First-principles data

With EAM (force field), we obtain for TiNiAl₂ in P3m1, trigonal a bulk elastic modulus of 80 GPa.
Calculations on the (110) surface plane of AuCu₄ in I4/mmm, tetragonal (5.8-Å-thick slab) with OFR2 yield an E_vac − EF of 4.82 eV.
With TM, we obtain for the (100) surface of TiRh2Si in I4/mmm (7.8 Å film) an E_vac − EF of 4.31 eV.
With HSE12, we obtain for the (001) surface plane of Pt₂Cu in I4/mmm, tetragonal (22.3-Å-thick slab) (remark: doubtful: it includes the strain energy of another functional's geometry) a surface formation energy of 1.99 J/m2.
With DFT-LDA, we obtain for a neutral I vacancy (V(I)) (site 2 of 2) in K₂ScTlI₆ in R3, rhombohedral (30-atom supercell) a cell spin magnetic moment of 1 Bohr magnetons and a largest single-site spin moment (m_max) of 0.315 Bohr magnetons.
With r2SCAN+rVV10, we obtain for Br substituting for Se (site 1 of 6) in Cd2Zn2Se3Te in Cm (1 in 12) a computed largest energy gap near the Fermi level of 1.042 eV and a computed gap between the highest occupied and lowest unoccupied levels of 0.000 eV.
With BEEF-vdW, we obtain for the (010) surface of Hg2Zn3S4Se in Cm (3.9 Å film) an E_vac − E_CBM of 4.14 eV.
Calculations on Br substituting for Te (site 3 of 3) in Pt5Se7Te3 in P1 (1 in 6) with HSE06+D3(BJ) yield a density of states within about 0.4 eV of the Fermi energy of 0.237 states/eV per atom.
With hybrid DFT (HSE06), we obtain for a neutral Ca-on-Sr antisite in SrCaZn2As3 in P-1 (28-atom cell, from the pure elements) (remark: doubtful: it includes the strain energy of another functional's geometry) a formation energy of 0.18 eV.
With DFT (r2SCAN), we obtain for a neutral Hf vacancy (V(Hf)) (13-fold site) in Hf₆PdIn₂ in P6̄2m, hexagonal (27-atom supercell) an average outward relaxation of the first-neighbor shell around the defect of -0.011 angstrom and a largest displacement magnitude among host-lattice atoms of 0.236 angstrom.
Calculations on Cu₃InTiSe₄ in P4̄3m, cubic with MACE-MPA-0 (machine-learned potential) yield an atomic volume of 25.2 Å^3/atom.
With HISS, we obtain for a substitutional Sb impurity at the S site (Sb(S)) (site 1 of 6) in WVS₃Se in P3m1, trigonal (site fraction 1/18) a cell spin magnetic moment of 7.244 Bohr magnetons and a largest single-site spin moment (m_max) of 1.208 Bohr magnetons.
Calculations on a neutral V vacancy (3-fold site) in Ta2NbV3N6 in P-6 (36-atom cell) with hybrid DFT (HSE06) yield a density of states within about 0.4 eV of the Fermi energy of 0.211 states/eV per atom.
Calculations on the (110) surface plane of V₂Ir₃Zn in P4/mmm, tetragonal (7.9-Å-thick slab) with DFT (PBEsol) yield a surface formation energy of 2.93 J/m2.
In the lab, Co2FeSi (Fm-3m) shows a saturation moment per atom of 1.5 μB (L2_1 Heusler). Calculations on Heusler Co₂FeSi with LAK yield a net magnetic moment μ of 1.50 Bohr magnetons per atom.
When SnSe (SOL-B) is measured, the formation enthalpy is -22.6 kcal/mol, or -0.49 eV/atom (298 K). With hybrid DFT (HSE06), we obtain for SnSe in P2₁/m, monoclinic (remark: doubtful: it includes the strain energy of another functional's geometry) a ΔHf of -0.42 eV per atom.
With DFT (PBEsol), we obtain for Y₅ZrSb₆ in C2/m, monoclinic a ΔHf of -1.11 eV per atom.
With DFT (r2SCAN), we obtain for La substituting for Ba (13-fold site) in Ba5GaSi2 in Fmmm (1 in 20) a lattice constant a of 12.07 angstrom, a b-axis lattice constant of 11.98 angstrom, a c-axis lattice parameter of 16.95 angstrom, an average distance from the dopant site to its 13 nearest neighbors of 3.872 angstrom and a relative variation of the volume per atom of -1.519 %.
Calculations on neutral Pd on the Te site (Pd(Te)) (next to 3 Pd) in ZrPdTe₄ in P3̄m1, trigonal (24-atom supercell) with DFT (r2SCAN) yield a density of states within about 0.4 eV of the Fermi energy of 0.354 states/eV per atom.
Calculations on the (112̄0) surface plane of InGaZnO₄ in R3m, rhombohedral (6.6-Å-thick slab) with SevenNet-l3i5 (machine-learned potential) yield a surface formation energy of 0.93 J/m2.
Calculations on a neutral Te vacancy (V(Te)) (next to 3 Bi and 3 Sb) in a sheet of BiSbTe₃ (20-atom supercell) with DFT (PBEsol) yield an E_vac − E_CBM of 4.41 eV.
Calculations on Sr₂TaNbO₇ in Amm2, orthorhombic with DFT (PBEsol) yield an atomic volume of 13.9 Å^3/atom.
Measurements on NaNiO2 (C2/m) find a volume of 9.98 Å³/atom (diffraction). Calculations on NaNiO₂ in P2₁/c, monoclinic with MACE-MPA-0 (machine-learned potential) yield an atomic volume of 10.3 Å^3/atom.
Calculations on a neutral Au vacancy (V(Au)) in Au₂InGa₂ in P6₃/mmc, hexagonal (30-atom supercell) with DFT (r2SCAN) yield a density of states within about 0.4 eV of the Fermi energy of 0.353 states/eV per atom.
Calculations on a thin (110)-oriented layer of NiAu₂Zn (roughly 8 Å in thickness, outermost Au sites occupied by Pd) with hybrid DFT (HSE06) (remark: doubtful) yield a density of states within about 0.2 eV of the Fermi energy of 0.269 states/eV per atom.
Calculations on CuZn₂P₂O₈ in P1̄, triclinic with hybrid DFT (HSE06) yield a net magnetic moment μ of 0.08 Bohr magnetons per atom.
With DFT (r2SCAN), we obtain for the (010) surface plane of Mg₂Cd₃STe₄ in Cm, monoclinic (9.0-Å-thick slab) a surface formation energy of 0.33 J/m2.
With PET-MAD-S 1.6 (machine-learned potential), we obtain for Ge₆TeSe₃S₂ in P1, triclinic (remark: doubtful: it relaxed to a cell whose proportions differ from the given one's by over 8%) an atomic volume of 24.2 Å^3/atom.
With DFT (r2SCAN), we obtain for the (010) surface plane of orthorhombic BaVS₃ (5.7-Å-thick slab) (remark: doubtful: this method may have relaxed the cell to another structure than the given one) a surface formation energy of 0.36 J/m2.
With DFT (r2SCAN), we obtain for a neutral As vacancy (V(As)) (site 1 of 3) in In₄PAs₃ in Pmn2₁, orthorhombic (32-atom supercell) an average outward relaxation of the first-neighbor shell around the defect of -0.279 angstrom and a largest displacement magnitude among host-lattice atoms of 0.679 angstrom.
With hybrid DFT (HSE06), we obtain for TiPdNi₄ in F4̄3m, cubic a density of states within about 0.4 eV of the Fermi energy of 0.525 states/eV per atom.
Calculations on neutral Pt on the Si site (Pt(Si)) in PtGaSi in P4/nmm, tetragonal (24-atom supercell) with DFT (PBEsol) yield a density of states within about 0.4 eV of the Fermi energy of 0.376 states/eV per atom.